| Formula | Symmetry | System | observed | Functional | Remark | Result |
|---|---|---|---|---|---|---|
| Mg2AgAu | Fm-3m | - | - | DFT (PBE) | without LO-TO splitting | highest Γ-point phonon frequency 241 cm⁻¹ |
| ZrAlCN | P4/mmm | +1.5% biaxial strain parallel to (001) | - | DFT (PBE) | - | density of states within about 0.2 eV of the Fermi energy 0.250 states/eV per atom; energy difference ΔE with respect to the unstrained lattice 7.215 meV atom⁻¹; direction-averaged in-plane stress σip (positive for tension) 6.656 GPa |
| ordered MgS0.75Te0.25 | Cm | at 4 GPa | - | DFT (PBE) | doubtful | directionally averaged hole effective mass (harmonic mean) 0.604 m_0 |
| Zr2CN | P-3m1 | - | - | PET-OMAD-S (machine-learned potential) | - | volume per atom 12.3 Å^3/atom |
| ScAuSTe | R3m | in the unit cell of AuAlSTe | - | r²SCAN+rVV10 | doubtful | density of states within about 0.2 eV of the Fermi energy 0.041 states/eV per atom |
| lead hafnate | I4/m | +3% biaxial strain parallel to (001) | unstrained PbHfO3 (perovskite, Pbam): band gap 3.4 eV (optical measurement) | HSE06@PBE | - | calculated smallest direct gap 3.545 eV |
| Cs2CuAlCl6 | P4/mmm | - | - | PET-OMAD-S (machine-learned potential) | - | elastic stiffness c44 16.45 GPa |
| AgRbO | I4/mmm | -1.5% biaxial strain parallel to (100) | - | r2SCAN meta-GGA | - | energy difference ΔE with respect to the unstrained lattice 2.059 meV atom⁻¹; direction-averaged in-plane stress σip (positive for tension) -0.829 GPa |
| alpha-quartz SiO2 | P3121 | -1.5% biaxial strain in the (0001) plane | unstrained SiO2 (P3221): highest zone-centre phonon 1157 cm⁻¹ (1.5 K, infrared reflectivity fit) | non-SCC DFTB (tight binding) | without LO-TO splitting | highest Γ-point phonon frequency 1172 cm⁻¹ |
| ordered Si0.5Sn0.5 | Fm-3m | +0.75% biaxial strain parallel to (001) | - | MACE-MPA-0 (machine-learned potential) | without LO-TO splitting | highest Γ-point phonon frequency 181 cm⁻¹ |
| ScYSi2O7 | C2 | [100] axis strained by +2%, remaining dimensions unchanged | - | DFT (PBEsol) | - | energy difference ΔE with respect to the unstrained lattice 4.120 meV atom⁻¹; axial stress under uniaxial loading (tensile positive) 5.788 GPa |
| ordered Ga0.5Al0.5Sb | P-4m2 | - | - | mBJ | - | calculated smallest direct gap 1.035 eV |
| ordered Hf0.25Ti0.75Si0.75Ge0.25 | Pm | - | - | DFT (PBEsol) | - | E_f -0.80 eV per atom |
| ordered Ga0.5Sc0.5N | P3m1 | in the unit cell of GaAlN2 | - | DFT (PBEsol) | - | lowest zone-center optical phonon frequency (negative if imaginary) 113.3 cm⁻¹ |
| AuAg3I4 | P3m1 | -1% biaxial strain parallel to (0001) | - | PBE0@PBE | - | calculated bandgap 2.54 eV |
| PbLi2 | Fd-3m | - | - | DFT-LDA | - | E_f -0.19 eV per atom |
| Na2ThN2 | P-3 | at 6 GPa | - | r2SCAN meta-GGA | - | average electron effective mass 0.97 m_0 |
| V5HfCN5 | P3m1 | -1.2% biaxial strain parallel to (0001) | - | GFN1-xTB (tight binding) | doubtful: it relaxed to a cell whose proportions differ from the given one's by over 8% | volume per atom 8.7 Å^3/atom |
| Mo4InS8 | F-43m | - | - | MACE-MPA-0 (machine-learned potential) | - | longitudinal sound velocity vl (polycrystalline) 5.500 km s⁻¹; transverse acoustic velocity vT in polycrystalline form 2.941 km s⁻¹; elastic-constant Debye temperature TD 366.7 K |
| ordered Sc0.5In0.5N | R-3m | uniaxially strained by -1.5% along [0001] | - | r2SCAN meta-GGA | without LO-TO splitting | highest Γ-point phonon frequency 606 cm⁻¹ |
| Pt2CsSe3 | R-3m | - | - | DFT-LDA | - | unit cell dimension a 7.396 Å; c-axis length 20.49 Å; ρ 7.802 g/cm3; mean nearest-neighbour distance 2.614 Å; minimum distance from Se to its nearest neighbors 2.434 Å; largest Se–ligand distance in the first coordination shell 2.507 Å |
| Al4B4N7Sb | Pmm2 | - | - | r²SCAN+D3(BJ) | - | volume per atom 13.0 Å^3/atom |
| L12 Ru3Nb | - | (001) plane strained biaxially by -2.4%, remaining dimensions unchanged | - | DFT (PBEsol) | without LO-TO splitting | highest Γ-point phonon frequency 244 cm⁻¹ |
| InSrLi3Te4 | P-43m | - | - | DFT (PBE) | - | elastic stiffness c44 7.01 GPa; ν (Hill average) 0.363; longitudinal sound velocity vl (polycrystalline) 3.091 km s⁻¹; transverse acoustic velocity vT in polycrystalline form 1.432 km s⁻¹; elastic-constant Debye temperature TD 147.6 K |
| MgCdSSe | P3m1 | -2.4% biaxial strain in the (10-10) plane, other dimensions held | - | GW (G₀W₀@PBE) | - | calculated smallest direct gap 2.453 eV |
| Cs4PF | Pmn21 | +1.5% biaxial strain in the (001) plane | - | DFT (PBEsol) | - | unit cell dimension a 5.762 Å; b 8.805 Å; c-axis length 10.60 Å; ρ 3.591 g/cm3; mean nearest-neighbour distance 3.044 Å; minimum distance from P to its nearest neighbors 3.452 Å |
| In3GaN4 | Pm | +1.5% biaxial strain in the (001) plane, other dimensions held | - | DFT (PBE) | - | energy difference ΔE with respect to the unstrained lattice 5.800 meV atom⁻¹; direction-averaged in-plane stress σip (positive for tension) 4.201 GPa |
| Ga3AsSb2 | I-4m2 | - | - | DFT (PBEsol) | - | lowest zone-center optical phonon frequency (negative if imaginary) 50.28 cm⁻¹ |
| CsCl-type cesium auride | - | - | - | HSE06@PBE | - | calculated smallest direct gap 1.792 eV |
| SnSi6C7 | R3m | uniaxially strained by -2.4% along [0001] | - | DFT (PBEsol) | - | strain averaged over the two transverse directions 0.301 % |
| InGaAl2Se6 | Cm | -1.2% biaxial strain in the (001) plane | - | PET-MAD-S 1.6+D3(BJ) (machine-learned potential) | - | energy difference ΔE with respect to the unstrained lattice 2.055 meV atom⁻¹; direction-averaged in-plane stress σip (positive for tension) -1.023 GPa |
| 1T-HfSe2 | P-3m1 | - | band gap 1.13 eV | GW (G₀W₀@PBE) | - | calculated bandgap 0.91 eV |